HfTiSe4 (P21/m) | PBE | cell volume per atom: 22.3 Å³/atom
Ta2NbP3 (Amm2) | PET-OMAD-S (machine-learned potential) | cell volume per atom: 15.5 Å³/atom
monoclinic ordered PdPtSi1.5Ge0.5 (Pm, monoclinic) | MACE-MPA-0 (machine-learned potential) | cell volume per atom: 15.4 Å³/atom
BaCaW2O8 (I-4) | PBE | cell volume per atom: 15.7 Å³/atom
tetragonal strontium zirconium oxide (P4/mbm, tetragonal) | MACE-MPA-0+D3(BJ) (machine-learned potential) | cell volume per atom: 14.2 Å³/atom [lab value: SrZrO3 (Pnma): volume 13.79 Å³/atom (diffraction)]
rhombohedral ScIn3O6 (R3, rhombohedral) | PBE | cell volume per atom: 13.0 Å³/atom
rhombohedral LiAg3O2 (R-3m, rhombohedral) | r2SCAN | cell volume per atom: 16.2 Å³/atom [lab value: LiAg3O2 (Ibam): volume 14.10 Å³/atom (diffraction)]
tetragonal MnCo2Pd (P4mm, tetragonal) | PBE | cell volume per atom: 12.9 Å³/atom
orthorhombic cobalt monoboride (Pnma, orthorhombic) | PBE | cell volume per atom: 7.7 Å³/atom [lab value: volume 7.86 Å³/atom (diffraction)]
orthorhombic zinc dichloride | PBEsol | cell volume per atom: 25.1 Å³/atom [lab value: ZnCl2 (P21/c): volume 25.10 Å³/atom (diffraction)]
white tin (elemental tin) | PBE | cell volume per atom: 28.2 Å³/atom [lab value: volume 27.05 Å³/atom (diffraction)]
orthorhombic MnP (Pnma) | SevenNet-l3i5 (machine-learned potential) | cell volume per atom: 11.9 Å³/atom [lab value: volume 12.34 Å³/atom (diffraction)]
rhombohedral ordered AlP0.5Sb0.5 (R3m, rhombohedral) | MACE-MPA-0 (machine-learned potential) | cell volume per atom: 24.7 Å³/atom
YScN2 (C2/m) | MACE-MPA-0 (machine-learned potential) | cell volume per atom: 13.2 Å³/atom
orthorhombic Ti2Ni2GePt (Pmn2_1, orthorhombic) | PBEsol | cell volume per atom: 14.1 Å³/atom
orthorhombic hafnium orthosilicate (Pmmm, orthorhombic) | PBE | cell volume per atom: 10.6 Å³/atom [lab value: HfSiO4 (I41/amd): volume 10.73 Å³/atom (diffraction)]
AlBN2 (Cm) | MACE-MPA-0 (machine-learned potential) | cell volume per atom: 9.0 Å³/atom
trigonal Ag2CuAl (P3m1, trigonal) | PBEsol | cell volume per atom: 15.0 Å³/atom
rock-salt PbTe (Fm-3m) | PBE | cell volume per atom: 35.4 Å³/atom [lab value: volume 33.61 Å³/atom (298 K, diffraction)]
orthorhombic bismuth triselenide (Pnma, orthorhombic) | PBEsol | cell volume per atom: 27.4 Å³/atom [lab value: volume 28.11 Å³/atom (diffraction)]
monoclinic ordered In0.2Ga0.4Al0.4N (Cm, monoclinic) | PBEsol | cell volume per atom: 11.7 Å³/atom
orthorhombic Ga2AlN3 (Immm, orthorhombic) | PET-OMat-S (machine-learned potential) | cell volume per atom: 9.3 Å³/atom
monoclinic WAsBr (Pm, monoclinic) | rev-vdW-DF2 | cell volume per atom: 21.3 Å³/atom
CrMn3O8 (R-3m) | PBE+D3(BJ) | cell volume per atom: 10.9 Å³/atom
hexagonal Hf2N2S (P6_3/mmc, hexagonal) | PBE | cell volume per atom: 14.3 Å³/atom
orthorhombic CoNiAl2 (Cmcm, orthorhombic) | EAM (force field) | cell volume per atom: 11.5 Å³/atom
Hg2Zn2Se2TeS (R3m) | SevenNet-l3i5 (machine-learned potential) | cell volume per atom: 27.7 Å³/atom
hexagonal indium(II) sulfide (P6_3/mmc, hexagonal) | PET-OMAD-S+D3(BJ) (machine-learned potential) | cell volume per atom: 24.7 Å³/atom [lab value: InS (Pnnm): volume 23.29 Å³/atom (diffraction)]
Sr4Pt3AuAs4 (P63/mmc) | MACE-MPA-0 (machine-learned potential) | cell volume per atom: 24.3 Å³/atom
tetragonal ordered Mo0.75W0.25GeSi (I4mm, tetragonal) | PET-OMat-S (machine-learned potential) | cell volume per atom: 14.5 Å³/atom
monoclinic aluminium metaphosphate (Cc, monoclinic) | PBE+D3 | cell volume per atom: 11.7 Å³/atom [lab value: AlP3O9 (P21/c): volume 13.98 Å³/atom (296 K, diffraction)]
GeBi2Te4 (R-3m) | r²SCAN+rVV10 | cell volume per atom: 32.6 Å³/atom [lab value: volume 29.61 Å³/atom (diffraction)]